{"compound": "Mg2Ti(CN2)N2", "space_group": "Pm", "system": "non-spin-polarized", "method": "r2SCAN+rVV10", "volumetric mass density [g/cm³]": 3.38, "E_coh [eV/atom]": 5.59}
{"compound": "InBi", "space_group": "P4/nmm", "method": "the RPA on formation and cohesion (on r2SCAN's orbitals)", "RPA cohesive energy [eV/atom]": 2.49, "formation energy E_f at the RPA level [eV/atom]": 0.01}
{"compound": "YGe3N3", "space_group": "P1", "method": "r2SCAN meta-GGA", "energy relative to competing phases [meV/atom]": 90}
{"compound": "Nb2RuRh4Pt", "space_group": "I4/mmm", "system": "(100) face", "method": "r2SCAN meta-GGA", "E_vac − E_F [eV]": 4.23}
{"compound": "Mn3CoP3", "space_group": "Pnma", "method": "r2SCAN+rVV10", "site magnetic moment (max.) [μB]": 3.03, "net magnetization [T]": 0.00, "absolute DOS spin polarization at E_F [%]": 0.00, "lowest energy among non-FM spin configurations, referenced to FM [meV per magnetic atom]": -75}
{"compound": "NaAlGe3O8", "space_group": "R-3m", "method": "HSE06 hybrid DFT", "calculated smallest direct gap [eV]": 4.75, "volumetric mass density [g/cm³]": 4.83, "energy relative to competing phases [meV/atom]": 178}
{"compound": "Ba2YGaTe5", "space_group": "Cmc21", "system": "gap: G0W0, wavelength: 589, thickness: 500", "method": "an independent-particle absorption spectrum (r2SCAN, shifted to G0W0's gap)", "calculated absorption onset offset E_onset − E_g [eV]": 0.10, "n(589 nm)": 2.86, "double refraction for 589 nm light": 0.233}
{"compound": "AgI", "space_group": "Fm-3m", "method": "r2SCAN meta-GGA", "bulk elastic modulus [GPa]": 39, "experimental value": "bulk modulus = 26 GPa (B1, 298 K, high-pressure phase, extrapolated to zero pressure, Birch-Murnaghan fit with K0' assumed 5.4, high-pressure X-ray diffraction)"}
{"compound": "CaW2O6", "space_group": "Pmn21", "method": "r2SCAN+U", "net magnetic moment μ [μ_B/atom]": 0.00}
{"compound": "wurtzite cadmium telluride", "method": "HSE06+D3", "calculated band-gap energy [eV]": 1.72, "experimental value": "CdTe (P63mc): band gap = 1.47 eV (film, UV-Vis absorption)"}
{"compound": "Sc4Si3", "space_group": "C2/c", "method": "r2SCAN meta-GGA", "formation energy per atom [eV/atom]": -0.80}
{"compound": "ScNi4P2", "space_group": "P42/mnm", "method": "r2SCAN meta-GGA", "formation energy per atom [eV/atom]": -0.86}
{"compound": "MoO2", "space_group": "Pnma", "system": "no spin", "method": "r2SCAN meta-GGA", "formation energy per atom [eV/atom]": -2.00, "experimental value": "MoO2 (P21/c): formation enthalpy = -583.7 kJ/mol (298 K, nonstoichiometric compound)"}
{"compound": "CaAgF4", "space_group": "I4/mcm", "method": "HSE06 hybrid DFT", "calculated band-gap energy [eV]": 3.21}
{"compound": "Ag2InAlO4", "space_group": "Pbcn", "method": "r2SCAN meta-GGA", "formation energy per atom [eV/atom]": -1.68}
{"compound": "CuVF3", "space_group": "P3", "method": "r2SCAN+U", "site magnetic moment (max.) [μB]": 2.18, "net magnetization [T]": 0.33, "absolute DOS spin polarization at E_F [%]": 47, "lowest energy among non-FM spin configurations, referenced to FM [meV per magnetic atom]": -9}